Simulation summary

Q: What does PET-OMAD-S (machine-learned potential) give for aluminum niobate (AlNbO4) [C2/c]?
A: The bulk modulus is 223 GPa.

In the lab, Ti3Al (P63/mmc) shows a volume of 16.72 Å³/atom (300 K, diffraction).
Task: estimate the PET-OMAD-S (machine-learned potential) result for L12 trititanium aluminide [Pm-3m].
Answer: volume 16.1 Å³/atom

In experiments on unstrained BN (zincblende, F-43m), the band gap is 6.4 eV (300 K, indirect).
Q: What does HSE06@PBE give for BN [F-43m] (-2% biaxial strain in the (111) plane)?
A: The calculated band gap is 5.83 eV.

Q: What does DFT (PBEsol) give for MgSe2Zn [R-3m] ([11-20]–[0001] shear strain: +1.12%) (remark: doubtful: the gap is so narrow that the bands may be inverted)?
A: The mean electron mass is 0.23 m_e.

Q: What does DFT (PBEsol) give for CHfNTi [P4/mmm]?
A: The elastic constant C13 is 105.8 GPa, the elastic constant C33 is 559.9 GPa, the elastic constant C44 is 173.3 GPa, the Drude plasma energy (mean over directions) is 5.951 eV, the Drude plasma energy (in the basal plane) is 5.872 eV and the Drude plasma energy (along c) is 6.105 eV.

Q: What does DFT (LDA) give for Ir2Sr [Fd-3m]?
A: The volume is 18.2 Å³/atom.

Q: What does Stillinger-Weber (force field) give for HgSSe2Zn2 [I-4m2]?
A: The shear modulus (Hill average) is 27.18 GPa, the Young's modulus (Hill average) is 72.06 GPa, the elastic constant C11 is 99.03 GPa, the elastic constant C12 is 45.62 GPa, the elastic constant C13 is 57.52 GPa and the elastic constant C33 is 101.5 GPa.

Experimentally, LiCl (Fm-3m) has a volume of 17.00 Å³/atom (diffraction).
Task: estimate the SevenNet-0 (machine-learned potential) result for B1 lithium chloride.
Answer: volume 16.9 Å³/atom